Calculated properties

| Crystal | Space group | System | experiment | Functional | Remark | Result |
|---|---|---|---|---|---|---|
| HfSe<sub>0.042</sub>O<sub>1.958</sub> | P2<sub>1</sub>/c, monoclinic | random solid solution | - | DFT (r2SCAN) | - | volume 11.6 Å³ per atom |
| wurtzite ZnO | P6<sub>3</sub>mc, hexagonal | hydrogen at an interstitial site neighboring fluorine at the oxygen position (H<sub>i</sub>–F<sub>O</sub>) | - | PBE0 | F_O–H_i(+2) is lower with its parts further apart | binding energy (positive if they attract) (F_O(+1) + H_i(+1) → F_O–H_i(+2)) -0.51 eV |
| trigonal CaZn<sub>2</sub>P<sub>2</sub> | P-3m1, trigonal | - | volume = 19.31 Å³/atom (diffraction) | DFT (r2SCAN) | - | volume 19.0 Å³ per atom |
| Sc2In4O9 | P-3c1 | N on O's site, site 12g at 0.04 0.36 0.92 | - | r²SCAN with HSE06 band edges | further charges may be stable | emission width at 300 K (hole capture at charge -1) 0.58 eV |
| tetragonal CuFe<sub>2</sub>InSe<sub>4</sub> | I-42m, tetragonal | (112) facet, CuFe<sub>2</sub>In-terminated, with Se beneath, from the bulk band edges | - | hybrid DFT (HSE06) | - | electron affinity 3.51 eV |
| arsenopyrite-type RuSbTe | - | bromine at the tellurium position (Br<sub>Te</sub>), in the growth regime where the defect forms most readily | - | r²SCAN with HSE06 band edges | - | formation energy with Fermi level in mid gap 1.31 eV |
| Y3GaS | Cmcm | (100) surface, ending in Y3GaS over Y3GaS | - | r²SCAN+rVV10 | - | outer atoms move out from slab middle (S) 0.12 Å; outer atoms move out from slab middle (Y) -0.10 Å; outer atoms move out from slab middle (Ga) -0.30 Å |
| quartz (SiO<sub>2</sub>) | P3<sub>2</sub>21, trigonal | zirconium at the silicon position neighboring gallium at the silicon position (Zr<sub>Si</sub>–Ga<sub>Si</sub>) | - | hybrid DFT (HSE06) | the host may rearrange around Ga_Si–Zr_Si(+1) | binding energy (positive if they attract) (Fermi level at the valence band's top) 0.28 eV |
| orthorhombic NbTe<sub>2</sub> | Fmm2, orthorhombic | - | - | r²SCAN+rVV10 | - | exfoliation energy 20.5 meV/Å²; exfoliation energy 81 meV/atom; exfoliation energy from a better stacking 22.4 meV/Å² |
| tetragonal AgCuCdSiTe<sub>4</sub> | I-4, tetragonal | (001) facet, terminated by half a layer of AgCu, with 2 Te beneath, from the bulk band edges | - | hybrid DFT (HSE06) | - | electron affinity 3.72 eV |
| monoclinic ZrO2 | P21/c | Cl on O's site next to Mg on Zr's site | - | hybrid DFT (HSE06) | the host may rearrange around Cl_O–Mg_Zr(+1) | metastable transition level above valence band (+2/+1) 0.25 eV; metastable transition level below conduction band (+2/+1) 4.96 eV; metastable transition level above valence band (+1/0) 1.51 eV; metastable transition level below conduction band (+1/0) 3.70 eV |
| orthorhombic YMgAlSe<sub>4</sub> | Imma, orthorhombic | hole self-trapping | - | r²SCAN+rVV10 | no self-trapped carrier was found | trapping energy 0.00 eV |
| monoclinic Sr<sub>3</sub>CuRhO<sub>6</sub> | C2/c, monoclinic | - | - | DFT (r2SCAN) | - | formation energy -2.13 eV per atom |
| Bi<sub>0.625</sub>Sc<sub>0.375</sub>VO<sub>4</sub> | I4<sub>1</sub>/amd, tetragonal | random solid solution | - | DFT (r2SCAN) | - | volume 13.3 Å³ per atom |
| Pt2Te3 | R-3m | dilute Sn solute | - | r²SCAN+rVV10 | it replaces Te; with a chemical potential of -0.52 eV for the replaced atom | heat of solution from its element -0.43 eV |
| orthorhombic LaY<sub>7</sub>O<sub>12</sub> | I2<sub>1</sub>2<sub>1</sub>2<sub>1</sub>, orthorhombic | (101) facet, LaO<sub>2</sub>-terminated, with Y<sub>2</sub>O<sub>2</sub> beneath, from the bulk band edges | - | DFT (r2SCAN) | - | electron affinity 0.15 eV |
| monoclinic Y<sub>5</sub>Rh<sub>2</sub>O<sub>12</sub> | C2/m, monoclinic | (11-2) facet, O-terminated, with RhO<sub>4</sub> beneath | - | DFT (r2SCAN) | - | work function 5.18 eV |
| LaVO4 | P21/c | V vacancy | - | hybrid DFT (HSE06) | - | transition level above valence band (+2/+1) 2.05 eV; transition level below conduction band (+2/+1) 3.10 eV; transition level above valence band (+1/0) 2.56 eV; transition level below conduction band (+1/0) 2.59 eV; transition level above valence band (0/-1) 2.88 eV; transition level below conduction band (0/-1) 2.27 eV |
| rhombohedral HfNb<sub>3</sub>O<sub>6</sub> | R-3, rhombohedral | carbon at the oxygen position (C<sub>O</sub>), Wyck. 18f, x/a = 0.02, y/b = 0.2, z/c = 0.67 | - | hybrid DFT (HSE06) | - | transition level above valence band (-1/-2) 1.06 eV; transition level below conduction band (-1/-2) 0.95 eV |
| MoO3 | Cmcm | (111) surface, ending in half a plane of O over O and O, from the bulk band edges | MoO3 (Pnma): electron affinity = 6.4 eV | DFT (r2SCAN) | - | electron affinity 6.34 eV |
| tetragonal Ga<sub>2</sub>TeSe<sub>2</sub> | I4<sub>1</sub>md, tetragonal | tellurium monovacancy (V<sub>Te</sub>), in the growth regime where the defect forms most readily | - | r²SCAN+rVV10 with HSE06 band edges | further charges may be stable | formation energy with Fermi level at valence band top (charge +2) 1.83 eV; formation energy with Fermi level at valence band top (charge +1) 2.15 eV; formation energy with Fermi level at valence band top (charge 0) 2.06 eV; formation energy with Fermi level at valence band top (charge -1) 3.52 eV; formation energy with Fermi level at valence band top (charge -2) 5.30 eV |
| Sc2CoIn | P4/mmm | (100) surface, ending in half a plane of Sc over CoIn | - | DFT (r2SCAN) | - | work function 3.03 eV |
| orthorhombic Rb<sub>2</sub>O<sub>2</sub> | Immm, orthorhombic | (011) facet, Rb-terminated, with O beneath, from the bulk band edges | - | DFT (r2SCAN) | The ionisation energy lies outside the usual range, so it may be wrong | ionization potential 1.70 eV |
| orthorhombic SrLaAgSe<sub>2</sub>S | Cmcm, orthorhombic | lanthanum monovacancy (V<sub>La</sub>) | - | r²SCAN+rVV10 with HSE06 band edges | further charges may be stable | zero phonon line (hole capture at charge -1) 1.16 eV; relaxation energy (hole capture at charge -1) 0.94 eV |